First-principles data

## trigonal Pd2AgSe3 in P-3m1
r2SCAN+rVV10 results
volume: 20.0 Å³/atom

## tetragonal Al5Ir in I4/mcm
r²SCAN results
volume: 16.6 Å³/atom

## rhombohedral Mo7Cr8FeF48 in R-3
r2SCAN+U results
volume: 12.8 Å³/atom

## trigonal Bi2RhMg in P-3m1
r²SCAN results
volume: 24.0 Å³/atom

## hexagonal Zr5Sb3P in P63/mcm
r²SCAN results
volume: 21.0 Å³/atom

## TaMoB2 in Amm2
r²SCAN results
volume: 10.8 Å³/atom

## Ba8LaZr6TaO24 in Pm-3m
r2SCAN0 results
volume: 15.1 Å³/atom

## ZnSn7Nb8O28 in C2
r2SCANh results
volume: 14.3 Å³/atom

## triclinic CuC32N8F16 in P-1
r²SCAN results
volume: 12.6 Å³/atom
measured: volume 12.24 Å³/atom (120 K, diffraction)

## orthorhombic Zr24Al6N13 in Amm2, spin polarisation off
r²SCAN results
volume: 15.7 Å³/atom

## trigonal BiIn2Te in P-3m1
r²SCAN results
volume: 38.3 Å³/atom

## MgIn16Ge7Te32 in I-4
HSEsol results
volume: 35.1 Å³/atom

## DyFeO3 in Pnma
r²SCAN results
volume: 11.2 Å³/atom
measured: volume 11.31 Å³/atom (293 K, diffraction)

## Mn3Ga2O8 in C2/m
r2SCAN+U+rVV10 results
volume: 10.5 Å³/atom

## monoclinic AlCuOSe in P21/c
r²SCAN results
volume: 16.2 Å³/atom

## SrCa2BN3 in P4/mmm
r²SCAN results
volume: 15.8 Å³/atom

## orthorhombic Ti2Ca3O7 in Cmc21
PBE0 results
volume: 11.8 Å³/atom

## rhombohedral PdFe7Se16 in R-3
r²SCAN results
volume: 16.5 Å³/atom

## olivine-type ScLiGeO4
r2SCAN+rVV10 results
volume: 11.2 Å³/atom

## baddeleyite-type niobium oxynitride in P21/c
r2SCAN+rVV10 results
volume: 10.7 Å³/atom
measured: volume 10.65 Å³/atom (diffraction)

## GdSI in Pmmn
r2SCAN+rVV10 results
volume: 34.9 Å³/atom

## Mg3O(OH)4 in P-3m1
r2SCAN+rVV10 results
volume: 8.2 Å³/atom

## Sr3Rh8B6 in Fmmm
r²SCAN results
volume: 14.0 Å³/atom
measured: volume 13.92 Å³/atom (diffraction)

## Lu2Si2O7 in C2/m
HSE06 results
volume: 12.6 Å³/atom
measured: volume 12.51 Å³/atom (293 K, diffraction)

## monoclinic OsMg15Si16O48 in Cm
r²SCAN results
volume: 8.2 Å³/atom

## monoclinic SbAsSe3 in P21/c
HSE06+D3 results
volume: 25.0 Å³/atom

## monoclinic Fe2Ge3O8 in C2/m
HSE06 results
volume: 10.6 Å³/atom

## orthorhombic AlLiNa2P2 in Ibam
r2SCAN+rVV10 results
volume: 18.8 Å³/atom
measured: AlLiNa2P2 (Cmce): volume 19.00 Å³/atom (diffraction)

## tetragonal SnLa2Se in I41/amd
r2SCAN+rVV10 results
volume: 32.0 Å³/atom

## triclinic CdNi8Co3P8O32 in P1
r2SCAN+U results
volume: 11.1 Å³/atom

## trirutile Cr2TeO6
r2SCAN+U+rVV10 results
volume: 10.4 Å³/atom
measured: volume 10.35 Å³/atom (diffraction)

## orthorhombic Ti7HfPb8O32 in Fmm2
HSE06 results
volume: 12.1 Å³/atom